Simulation summary

formula	space group	case	method	result	observed
CaLi3SbO5	No. 2	-	r2SCAN, harmonic	r2SCAN-calculated lowest optical vibrational frequency at Γ (minus sign for imaginary modes) 47 cm⁻¹; highest optical phonon frequency at the Gamma point calculated with r2SCAN without LO/TO splitting 655 cm⁻¹; DFT (r2SCAN) frequency of the lowest-lying period-doubling lattice mode (imaginary taken as negative) -49 cm⁻¹; r2SCAN most negative phonon frequency (0 if no imaginary modes) -49 cm⁻¹; upper limit of the r2SCAN phonon spectrum 713 cm⁻¹	-
Zr2Co2SnTe	P-4m2	(112) surface, no spin	r2SCAN+rVV10	surface formation energy 2.03 J m-2	-
Sn2PtCaO6	No. 65	-	HSE06	calculated direct band gap 2.12 eV	-
Sb2SeS2	No. 160	-	r2SCAN+rVV10	calculated VBM–CBM gap 0.48 eV	Sb2SeS2 (alloy, Pnma): band gap 1.42 eV (film, optical transmission)
SiS2 (silicon(IV) sulfide)	No. 122	-	r2SCAN	modulus of elasticity in shear 4 GPa; Young modulus 10 GPa	-
Al2MgSc	No. 131	-	phonons alone in r2SCAN, at 300 K	conduction-electron mean free path at 300 K calculated with r2SCAN plus any correction for spin-orbit interaction 17.8 nm; r2SCAN electron-phonon resistivity at 300 K, SOC-corrected where applicable 10.08 uOhm cm	-
SiO2	I-42d	-	HSE06	calculated direct band gap 7.73 eV	SiO2 (P42/mnm): optical gap 8.75 eV (single crystal, 290 K, optical absorption threshold)
YCI	No. 12	-	r2SCAN+D4	magnetic moment per atom 0.00 μ_B/atom	-
CaCu3O4	Pm-3n	-	r2SCANh	maximum local magnetic moment 0.63 μ_B; magnetization 0.00 T; energy of the lowest non-ferromagnetic order relative to the ferromagnetic state -61 meV per magnetic atom	-
BaLaThCu3Sb4	P1	-	r2SCAN+rVV10	magnetic moment per atom 0.00 μ_B/atom	-
MnPaGe	No. 12	-	r2SCAN, intrinsic part, bands filled at 300 K	σSH (r2SCAN, spin ∥ spin current) 307 ħ/e S/cm; spin Hall conductivity (r2SCAN) 65 ħ/e S/cm	-
Mn3PbSrBa2O10	No. 36	-	r2SCAN	magnetic moment per atom 0.00 μ_B/atom	-